{"formula": "AlB2-type B2Mn", "xc": "AM05", "average DOS within approximately ±0.4 eV of the Fermi level [states/eV per atom]": 0.273, "maximum atom-resolved spin moment [μ_B]": 2.377, "experimental value": "ordered moment 2.6 μB (powder, for Mn, neutron diffraction)"}
{"formula": "AlB2-type B2Nb", "sg": "P6/mmm, No. 191", "xc": "HSE12s", "average DOS within approximately ±0.4 eV of the Fermi level [states/eV per atom]": 0.284}
{"formula": "tetragonal Al3CuNi2", "sg": "P4/mmm, No. 123", "case": "Pd_Cu center, 1 in 4", "xc": "DFT-r2SCAN", "average DOS within approximately ±0.4 eV of the Fermi level [states/eV per atom]": 0.305}
{"formula": "α-FeMoO4", "sg": "C2/m", "case": "Co substituting for Fe (site 1 of 2), 1 in 4", "xc": "DFT-r2SCAN", "remark": "doubtful: the average over energy may be far from the value at the Fermi level itself, and can even change the other way", "average DOS within approximately ±0.4 eV of the Fermi level [states/eV per atom]": 0.287, "near-EF spin polarization [%]": -99.89}
{"formula": "Mo3MnGa2C2", "sg": "P3m1", "xc": "DFT-PBEsol", "average DOS within approximately ±0.4 eV of the Fermi level [states/eV per atom]": 0.546, "near-EF spin polarization [%]": -15.76, "maximum atom-resolved spin moment [μ_B]": 1.568}
{"formula": "hexagonal CNTaW", "sg": "P-6m2, No. 187", "xc": "DFT-PBEsol", "average DOS within approximately ±0.4 eV of the Fermi level [states/eV per atom]": 0.200}
{"formula": "triclinic ordered Ga0.7Al0.3", "sg": "P-1, No. 2", "xc": "mBEEF", "average DOS within approximately ±0.4 eV of the Fermi level [states/eV per atom]": 0.376}
{"formula": "monoclinic AsGaInN", "sg": "Cm, No. 8", "case": "C_N center (next to 1 Ga and 3 In), 1 in 8", "xc": "DFT-HSE06", "average DOS within approximately ±0.4 eV of the Fermi level [states/eV per atom]": 0.119}
{"formula": "triclinic CN5Nb4Ti2", "sg": "P1, No. 1", "case": "neutral V_Nb center (site 1 of 4), 36-atom cell", "xc": "r²SCAN+D3(BJ)", "average DOS within approximately ±0.4 eV of the Fermi level [states/eV per atom]": 0.354}
{"formula": "monoclinic Ga2Sc3Zn7", "sg": "C2/m, No. 12", "case": "Ge_Ga center, 1 in 6", "xc": "DFT-r2SCAN", "average DOS within approximately ±0.4 eV of the Fermi level [states/eV per atom]": 0.557}
{"formula": "hexagonal GeHf2N", "sg": "P6_3/mmc, No. 194", "xc": "DFT-PBEsol", "average DOS within approximately ±0.4 eV of the Fermi level [states/eV per atom]": 0.375}
{"formula": "rhombohedral AuGa2Sc4Zn", "sg": "R-3m, No. 166", "case": "Cu_Zn center, 1 in 4", "xc": "DFT-r2SCAN", "average DOS within approximately ±0.4 eV of the Fermi level [states/eV per atom]": 0.624}
{"formula": "Hf3TiAl8", "sg": "R3m", "case": "Zr substituting for Ti, 1 in 4", "xc": "DFT-r2SCAN", "average DOS within approximately ±0.4 eV of the Fermi level [states/eV per atom]": 0.352}
{"formula": "tetragonal Ga9Sc2Ti", "sg": "P4/mmm, No. 123", "case": "neutral V_Ga center (site 2 of 4), 24-atom cell", "xc": "DFT-PBEsol", "average DOS within approximately ±0.4 eV of the Fermi level [states/eV per atom]": 0.386}
{"formula": "Co2Te2ClBr", "sg": "Pmm2", "case": "neutral Te-on-Co antisite (next to 2 Br and 4 Te), 24-atom cell", "xc": "rVV10", "remark": "doubtful", "average DOS within approximately ±0.4 eV of the Fermi level [states/eV per atom]": 0.574, "cell spin magnetic moment [μ_B]": 0.000}
{"formula": "tetragonal InLa2Pd4Si3", "sg": "P-4m2, No. 115", "xc": "DFT-HSE06", "average DOS within approximately ±0.4 eV of the Fermi level [states/eV per atom]": 0.445}